First-principles data

[vdW-DF3-opt2] AuSn (space group I4/mmm): V/N = 23.4 Å^3/atom; vs measured: AuSn (P63/mmc): volume 22.35 Å³/atom (diffraction)
[DFT-HSE06] Bi4CsKMg4Rb2 (space group I4mm, No. 107): elastic stiffness constant C13 = 10.22 GPa, elastic stiffness constant C33 = 23.01 GPa, elastic stiffness constant C44 = 8.50 GPa, Poisson's ratio (Hill) = 0.230, polycrystalline longitudinal sound velocity = 2.650 km/s, polycrystalline shear wave velocity = 1.570 km/s